Simulation summary

optB88-vdW gives Hf substituting for Ta in TaRuPd2 [P4/mmm] (1 in 8) (remark: doubtful: it includes the strain energy of another functional's geometry) an energy of substitution of -1.0 eV. PBEsol predicts that KMgAgSe2 [P2/c] has an average electron effective mass of 0.38 m0. SevenNet-l3i5 (machine-learned potential) predicts that CsVSe2 [No. 15] has a lowest zone-center optical phonon frequency (negative if imaginary) of 31.19 cm^-1. HSE06 predicts that a neutral In-on-Ag antisite (11-fold site) in LaAg3In2 [P63/mmc] (36-atom cell) has an electronic density of states near the Fermi level (within about 0.4 eV) of 0.319 states/eV per atom. HISS gives a neutral vacant Cu site in Hf2TiCu4Si4 [No. 12] (simulation box of 33 atoms) an electronic density of states near the Fermi level (within about 0.4 eV) of 0.293 states/eV per atom. r2SCAN+D3(BJ) gives a sheet of HfSe2 [No. 166] (1L nanosheet) a formation energy of -1.5 eV/atom. r²SCAN gives Mn3PtS8 [No. 166] a magnetic moment of 0.8 μ_B/atom. rVV10 predicts that substitutional vanadium on the S site in GaS [No. 166] (12.5% V-doped) has a total spin moment ms of the cell of 1 μ_B and a largest atomic spin magnetic moment of 1.119 μ_B. r²SCAN predicts that W2Ir5Pt [No. 38] has an electronic density of states near the Fermi level (within about 0.4 eV) of 0.636 states/eV per atom. PET-OMat-S (machine-learned potential) gives GdPdCd [No. 189] a V/N of 23 Å³/atom. Measurements on it find a volume of 21.67 Å³/atom (diffraction). r²SCAN predicts that Sb substituting for Si in V5Si3 [P63/mcm] (1 in 12) (remark: doubtful) has an electronic density of states near the Fermi level (within about 0.4 eV) of 0.698 states/eV per atom, a degree of spin polarisation around EF of -1.54 %, a total spin moment ms of the cell of 0.321 μ_B and a largest atomic spin magnetic moment of 0.997 μ_B. rMS-RPBEl predicts that a sheet of PtVMoSe6 [Cm] (1 layer) has a workfunction of 5.3 eV. mBEEF predicts that substitutional Au on the Al site in H-phase Ti2AlC (substitution level 1/8) has an electronic density of states near the Fermi level (within about 0.4 eV) of 0.445 states/eV per atom. vdW-DF-C09 gives ScZr3Ru4 [R-3m] an electronic density of states near the Fermi level (within about 0.2 eV) of 0.308 states/eV per atom. PBEsol gives CaFeSn3 [I4mm] an electronic density of states near the Fermi level (within about 0.2 eV) of 0.740 states/eV per atom, a degree of spin polarisation around EF of -43.41 %, a Hill-averaged shear modulus GH of 17.61 GPa, an aggregate Young's modulus Y (VRH) of 48.28 GPa, a C11 of 91.43 GPa and a C12 of 41.50 GPa. r²SCAN predicts that substitutional Ge on the Ga site in CaPtPdGa2 [No. 119] (substitution level 1/10) has an a-axis lattice constant of 4.176 angstrom, a c of 10.65 angstrom, a mean dopant–neighbour distance over the 5 closest atoms of 2.512 angstrom and a change in average atomic volume of -0.317 %. MS-B86bl gives the (101) face of VW [No. 129] (8.2 Å thick layer) (remark: doubtful: it includes the strain energy of another functional's geometry) a surface energy σ of 3.3 J m-2. r2SCAN+rVV10+SOC predicts that the (100) face of Pd7Au5 [No. 12] (19.2 Å thick layer) (remark: doubtful: it includes the strain energy of another functional's geometry) has a surface energy σ of 1.8 J m-2. r2SCAN+D3(BJ) predicts that BiSbTe3 [No. 11] has an average spacing between adjacent layers of 10.42 angstrom. PBEsol predicts that In6Ga [C2/m] has an electronic density of states near the Fermi level (within about 0.4 eV) of 0.393 states/eV per atom. r²SCAN predicts that substitutional Bi on the Pt site in Tl2PtCl4Br2 [No. 139] (substitution level 1/4) has a calculated widest DOS gap near the Fermi level EF of 1.367 eV. r²SCAN predicts that the (010) face of MgPdF4 [No. 65] (10.0 Å thick layer) has an average nearest-neighbor distance of 2.013 angstrom, a film thickness (nucleus to nucleus) of 8.815 angstrom and a shortest interatomic contact of 1.924 angstrom. r2SCAN+rVV10 predicts that Y3Pt2Ni [No. 123] has an electronic density of states near the Fermi level (within about 0.4 eV) of 0.545 states/eV per atom. HSE06 gives Mg3Y3Au2Ga [No. 189] a calculated band-gap energy of 0.0 eV. r²SCAN gives substitutional Te on the Mg site in MgC2 [No. 136] (substitution level 1/8) an energy of substitution of 5.6 eV. r²SCAN gives the (11-20) face of Pt2Ni3Sn4 [No. 156] (4.2 Å thick layer) an average nearest-neighbor distance of 2.523 angstrom, a film thickness (nucleus to nucleus) of 2.866 angstrom and a shortest interatomic contact of 2.445 angstrom. PET-OMat-S (machine-learned potential) gives substitutional Zn on the Cu site in K2CuNbS4 [No. 70] (substitution level 1/4) an energy of substitution of 0.2 eV. r²SCAN gives the (101) face of BaScP [No. 129] (7.8 Å thick layer) a surface energy σ of 0.9 J m-2. PBEsol gives a neutral vacant K site in KCu2BiCl6 [No. 148] (simulation box of 40 atoms) a total spin moment ms of the cell of 1 μ_B and a largest atomic spin magnetic moment of 0.102 μ_B. PBEsol predicts that a neutral vacant Sr site in SrY3Zn4 [No. 123] (simulation box of 32 atoms) has an electronic density of states near the Fermi level (within about 0.4 eV) of 0.828 states/eV per atom. HSE06+D3 gives a sheet of InBiS [No. 12] (2-layer) a cleavage energy of 0.3 J m-2. r²SCAN gives the (11-20) face of NbCu2 [No. 191] (6.4 Å thick layer) an average nearest-neighbor distance of 2.509 angstrom, a film thickness (nucleus to nucleus) of 4.336 angstrom and a shortest interatomic contact of 2.473 angstrom.